DFT results

Q: What does MS2 give for berthierite (FeSb₂S₄)?
A: The Fe spin moment is 0.00 μ_B.

Q: What does G0W0@PBE give for vacancy-ordered double perovskite rubidium hexabromostannate(IV) in Fm3̄m (r2SCAN+rVV10 optimized structure)?
A: The computed minimum direct band gap is 3.19 eV.

Q: What does vdW-DF3-opt2 give for rhombohedral cesium trichlorogermanate?
A: The lattice constant a is 7.535 Å and the unit-cell parameter c is 9.310 Å.

When Tl3AsSe3 (R3m) is measured, the C11 is 33.9 GPa (acoustic velocity).
Task: estimate the PBE+D3 result for thallium arsenic selenide (Tl₃AsSe₃) in R3m.
Answer: G_iso 7.44 GPa, E (polycrystalline average) 20.1 GPa, Poisson's ratio (polycrystalline average) 0.352, second-order elastic constant C11 31.7 GPa, second-order elastic constant C12 15.8 GPa and second-order elastic constant C13 19.1 GPa

Q: What does r2SCAN0 give for galenobismutite (PbBi₂S₄) (remark: it relaxed far from the starting structure)?
A: The computed E_gap is 2.3 eV.

When CaMgSi2O6 (C2/c) is measured, the shear modulus is 63.7 GPa (diopside), the Young's modulus is 160.3 GPa (diopside) and the Poisson's ratio is 0.26 (diopside, polycrystal, quasi-isotropic average).
Task: estimate the r2SCAN+rVV10 result for diopside (CaMgSi2O6) in C2/c.
Answer: G_iso 76.2 GPa, E (polycrystalline average) 189 GPa, Poisson's ratio (polycrystalline average) 0.241, second-order elastic constant C11 225 GPa, second-order elastic constant C12 80.6 GPa and second-order elastic constant C13 63.6 GPa

Q: What does revPBE give for YNiAl₂ in Cmcm?
A: The mean atomic volume is 18 Å3/atom.

Task: estimate the r²SCAN result for C15 HfV₂ in Fd3̄m (remark: in its own antiferromagnetic order).
Answer: magnetic moment 0.0 Bohr magnetons per atom

When GdScS3 (Pnma) is measured, a = 7.036, b = 9.457, c = 6.383 Å (diffraction, on the paper's own axes).
Q: What does optB88-vdW give for GdScS₃ in Pnma?
A: The lattice constant a is 7.071 Å, the cell parameter along the b axis is 9.500 Å and the unit-cell parameter c is 6.403 Å.

As measured, Co3S4 (Fd-3m) has a formation enthalpy of -359.2 kJ/mol (298 K).
Task: estimate the HSEsol result for linnaeite (cobalt(II,III) sulfide).
Answer: E_form -0.7 eV atom⁻¹

Experimentally, LaNbO4 (C2/c) has a volume of 13.95 Å³/atom (diffraction).
Q: What does BLYP give for m-lanthanum orthoniobate?
A: The mean atomic volume is 15 Å3/atom.

Q: What does HSE06 give for α-potassium acid fluoride?
A: The computed minimum direct band gap is 9.20 eV.